1. α-germanium nitride, -1.5% uniaxial strain parallel to [11̄00]: PBEsol average volume per atom 12 Å³ per atom
2. Ti2Ni2GeSi in Pmn21: SevenNet-0 (machine-learned potential) average volume per atom 14 Å³ per atom
3. ordered Sn₀.₂₅Si₀.₇₅ in R3: GFN1-xTB (tight binding) average volume per atom 24 Å³ per atom
4. In2BN3 in P63mc: PET-OMat-S (machine-learned potential) average volume per atom 13 Å³ per atom
5. CsLiSO in P3m1: PBEsol average volume per atom 25 Å³ per atom
6. ordered TiNiGe₀.₂₅Si₀.₇₅ in Pm, under 12 GPa: MACE-MPA-0 (machine-learned potential) average volume per atom 13 Å³ per atom
7. wurtzite gallium phosphide in P6₃mc, +0.5% uniaxial strain parallel to [11̄00]: PBEsol average volume per atom 20 Å³ per atom [expt.: unstrained GaP (F-43m): volume = 20.24 Å³/atom (diffraction)]
8. ordered Hf₀.₂₅Ti₀.₇₅O₂ in C2/m, -0.75% uniaxial strain parallel to [001]: PBE average volume per atom 11 Å³ per atom
9. cerium palladium silicide (CePd₂Si₂) in I4/mmm: PBEsol average volume per atom 17 Å³ per atom
10. TaTi3Si4 in Pmmm: PBEsol average volume per atom 14 Å³ per atom
11. titanium bismuth oxide (TiBiO₃) in Pm3̄m: PBE average volume per atom 12 Å³ per atom
12. CsBrF₆ (cesium hexafluorobromate) in R3̄, -2.25% uniaxial strain parallel to [0001]: PET-OMat-S (machine-learned potential) average volume per atom 19 Å³ per atom [expt.: unstrained CsBrF6 (R-3): volume = 17.48 Å³/atom (diffraction)]
13. lutetium scandium tantalum oxide (LuScTa₂O₈) in P2, (001) biaxial strain, ε = -1.6%: PBE average volume per atom 12 Å³ per atom
14. β-lithium nitride, (101̄0) biaxial strain, ε = +0.75%: LDA average volume per atom 8 Å³ per atom [expt.: unstrained Li3N (P6/mmm): volume = 11.36 Å³/atom (diffraction)]
15. Ba2ZrTiO6 in Amm2, +2% biaxial strain in the (001) plane: rigid-ion Morse (force field) (remark: doubtful) average volume per atom 14 Å³ per atom
16. wurtzite zinc selenide: Stillinger-Weber (force field) average volume per atom 23 Å³ per atom [expt.: volume = 22.39 Å³/atom (diffraction)]